Q: What does HSEsol give for a C-on-N substitution (CN) (site 2 of 4) in monoclinic ordered MgGe₀.₅Si₀.₅N₂ (Pc) (1 out of 16)?
A: The calculated widest gap in the density of states around EF is 2.394 eV, the calculated occupied-unoccupied gap is 1.774 eV, the net magnetic moment of the simulation cell (spin only) is 1 μ_B and the maximum spin magnetic moment on a single atom is 0.360 μ_B.

Q: What does DFT-PBE give for a (11-20)-oriented surface of rhombohedral Ag₂Cu₂Al (R3m) (t_film = 4.2 Å) (remark: doubtful: it includes the strain energy of another functional's geometry)?
A: The surface energy σ is 1.03 J/m2.

Task: estimate the DFT-PBE result for a P-on-Se substitution (PSe) in rock-salt magnesium selenide (1 out of 27).
Answer: lattice parameter a 5.504 Å, ⟨d⟩ from the doped site to its 6 NNs 2.668 Å and change in average atomic volume -0.273 %

Q: What does DFT-PBEsol give for D022 VPd3 (I4/mmm)?
A: The magnetic moment per atom is 0.09 Bohr magnetons per atom.

Task: estimate the DFT-r2SCAN result for Ta substituting for Nb in TiNbCo6 (P4/mmm) (1 in 4).
Answer: lattice parameter a 3.576 Å, c-axis lattice parameter 7.132 Å, ⟨d⟩ from the doped site to its 12 NNs 2.539 Å and change in average atomic volume 0.022 %

Q: What does DFT-PBEsol give for Na2Se3 (Cmc21)?
A: The formation energy is -0.65 eV per atom.

Q: What does Stillinger-Weber (force field) give for the (010) surface of Zn3SSeTe (Cm) (8.2 Å film)?
A: The surface energy σ is 0.89 J/m2.

Q: What does DFT-r2SCAN give for a neutral Al vacancy (next to 4 As) in Al4PAs2Sb (P3m1) (32-atom cell) (remark: doubtful: the moment doesn't fit the electron count, so bands are partly filled on this k-mesh)?
A: The net magnetic moment of the simulation cell (spin only) is 1.112 μ_B and the maximum spin magnetic moment on a single atom is 0.284 μ_B.

Task: estimate the revPBE+D3(BJ) result for the (001) surface of rock-salt CsBr (Fm-3m) (7.2 Å film).
Answer: calculated direct gap Eg,dir 4.421 eV
In experiments on bulk CsBr (CsCl type, Pm-3m), the band gap is 7.3 eV (mostly low-temperature values).

Q: What does DFT-PBEsol give for the (10-10) surface of Ga3AlIn2N6 (P31m) (14.8 Å film)?
A: The electron affinity is 4.24 eV.

Task: estimate the DFT-PBE result for rhombohedral Hf₃Si₃N₈ (R3).
Answer: calculated widest gap in the density of states around EF 2.865 eV and calculated occupied-unoccupied gap 2.865 eV

Q: What does DFT-HSE06 give for the (100) surface of ThOSe (P4/nmm) (10.0 Å film)?
A: The calculated direct gap Eg,dir is 2.317 eV.
Experimentally, bulk ThOSe (P4/nmm) has a band gap of 1.65 eV (single crystal, single-crystal optical absorption).

Task: estimate the PBE+D3(BJ) result for the neutral Zr self-interstitial (Zrᵢ) in hexagonal zirconium(III) chloride (P6₃/mcm) (24 atoms per supercell).
Answer: maximum displacement of a host atom from its unrelaxed position 0.345 Å

Q: What does DFT-PBE give for monoclinic Al₆As₂PSb₃ (Cm)?
A: The atomic volume is 26.2 Å³/atom.

Task: estimate the DFT (LDA) result for an isolated sheet of rhombohedral antimony(III) selenide (layer number N = 1) (remark: doubtful: it includes the strain energy of another functional's geometry).
Answer: formation energy -0.19 eV per atom

Q: What does DFT-PBEsol give for monoclinic Co₈Si₂VGe (Pm)?
A: The avg. distance from Ge to its 10 NNs is 2.415 Å and the avg. distance from V to its 10 NNs is 2.414 Å.